Computed values

crystal, space group, system, method, result, measured
Bi2O2Se, #139, geometry: r2SCAN, DD-r2SCANH with spin-orbit coupling, calculated bandgap energy 0.97 eV, -
delta-AlHO2, #31, -, vdW-DF2, heat of formation -2.46 eV per atom, "AlHO2 (boehmite, Cmcm): formation enthalpy = -1000 kJ/mol (298 K)"
K2Zn(CN)4, Fd-3m, -, HSEsol, heat of formation -0.10 eV per atom, formation enthalpy = -100 kJ/mol (298 K)
Cu3Au-type PbPd3, -, -, vdW-DF-cx, a-axis lattice constant 4.048 angstrom, "a = 4.021 Å (Cu3Au type, alloy in PbPd3 + Pd3Pb2 two-phase field, X-ray diffraction)"
Se5Th2, #60, -, SCAN, heat of formation -1.72 eV per atom, -
hexagonal B2V, -, -, HSE06+D3, a-axis lattice constant 2.945 angstrom; c lattice constant 2.936 angstrom, "a = 2.998, c = 3.056 Å (295 K, diffraction)"
LaCuOSe, P4/nmm, -, PBE0, a-axis lattice constant 4.058 angstrom; c lattice constant 8.850 angstrom, "a = 4.067, c = 8.797 Å (powder, X-ray diffraction)"
Hf5Sn3, P63/mcm, -, PBE0, atomic volume 21.8 Å^3/atom, volume = 21.79 Å³/atom (diffraction)
B2 IrLu, -, -, "PET-MAD (a learned potential that was trained on r2SCAN), at its own relaxed structure and not DFT's", atomic volume 18.5 Å^3/atom, volume = 18.50 Å³/atom (diffraction)
CaMn2O4 marokite, -, -, rVV10, heat of formation -2.32 eV per atom, -
CdI2-type I2Mg, -, -, r2SCAN+D3, calculated minimum vertical gap between the valence and conduction bands 4.54 eV, -
Heusler AlCo2Ti, #225, -, "MACE-MPA-0 (a learned potential that was trained on PBE), at its own relaxed structure and not DFT's", atomic volume 12.4 Å^3/atom, -
stannite Cu2CdSnSe4, I-42m, -, BEEF-vdW, atomic volume 26.1 Å^3/atom, volume = 24.26 Å³/atom (diffraction)
Pb2MnO4, P-421c, -, BLYP, atomic volume 16.8 Å^3/atom, volume = 14.98 Å³/atom (diffraction)
BaHgSe2, #26, -, B3LYP, a-axis lattice constant 4.478 angstrom; cell length b 15.433 angstrom; c lattice constant 7.857 angstrom, "a = 4.358, b = 14.881, c = 7.59 Å (153 K, diffraction, on the paper's own axes)"
villiaumite (FNa), -, geometry: r2SCAN, "r2SCAN with independent particles and HSE06's gap, where absorption reaches 1 per μm", calculated optical band gap energy 8.64 eV, band gap = 11.6 eV (NaCl structure)